Simulation summary

[DFT-PBE] orthorhombic RuMnO4 in Cmmm (remark: doubtful): net spin moment = 0.26 μ_B/atom
[LAK] Li2MnV3O8 in R3m, at 2 GPa, started as R3m: net spin moment = 0.57 μ_B/atom
[DFT-PBE] hexagonal Ta3FeS6 in P6322, -1.5% uniaxial strain along [0001]: net spin moment = 0.00 μ_B/atom
[DFT-PBEsol] orthorhombic Fe3Ni3AlSb in Amm2, +1.5% biaxial strain in the (001) plane, other dimensions held: net spin moment = 0.82 μ_B/atom
[DFT-PBEsol] rhombohedral MgMnS2 in R3m (remark: not the ground state): net spin moment = 1.25 μ_B/atom
[DFT-PBE] cubic MnPtAs in F-43m, on the lattice of MnPtSb: net spin moment = 1.37 μ_B/atom
[DFT-PBEsol] orthorhombic Nb2WCrN4 in Amm2: net spin moment = 0.17 μ_B/atom
[PBE+U] monoclinic Ag3NiB2O6 in P21/c: net spin moment = 0.17 μ_B/atom
[DFT (LDA)] Li2MnSnS4 in I-42m: net spin moment = 0.62 μ_B/atom
[DFT-PBEsol] tetragonal Fe3Pt2Ni3 in P4mm, -4.5% uniaxial strain along [110], other dimensions held: net spin moment = 1.31 μ_B/atom
[PBE+U] monoclinic SrLaNi3O7 in Cm: net spin moment = 0.00 μ_B/atom
[DFT-PBE] monoclinic FeMoPSb in Pm: net spin moment = 0.26 μ_B/atom
[DFT-r2SCAN] trigonal Fe5CoTe6 in P-3m1: net spin moment = 1.18 μ_B/atom
[DFT-PBE] orthorhombic MnHg2Ga2 in Fmmm, -3.6% biaxial strain in the (001) plane, other dimensions held (remark: not the ground state): net spin moment = 0.20 μ_B/atom
[DFT-PBE] monoclinic YMn6Co6 in C2/m: net spin moment = 0.00 μ_B/atom
[DFT-PBEsol] orthorhombic Fe5Co2 in Fmmm, +1.6% biaxial strain in the (001) plane: net spin moment = 2.26 μ_B/atom
[DFT-PBEsol] cubic RuFe in Pm-3m: net spin moment = 1.40 μ_B/atom
[DFT-r2SCAN] rhombohedral Ag2Cr3NbO8 in R-3m: net spin moment = 0.64 μ_B/atom
[DFT-r2SCAN] CdCoC2O6 in R-3: net spin moment = 0.30 μ_B/atom
[PBE+U] tetragonal Cs2V5O13 in I4mm: net spin moment = 0.05 μ_B/atom
[PBE+U] FeNO4 in Cmcm: net spin moment = 0.00 μ_B/atom
[DFT-PBEsol] L11 CoPt: net spin moment = 1.06 μ_B/atom; vs measured: CoPt (tetragonal, P4/mmm): saturation moment per atom = 1.18 μB
[DFT (LDA)] MnPtGe in P63/mmc: net spin moment = 1.14 μ_B/atom; vs measured: MnPtGe (P-62c): saturation moment per atom = 1.1 μB (powder, 1.8 K, SQUID magnetometry)
[DFT-PBEsol] monoclinic FeNi5O6 in C2/m, +2% biaxial strain in the (001) plane (remark: not the ground state): net spin moment = 1.10 μ_B/atom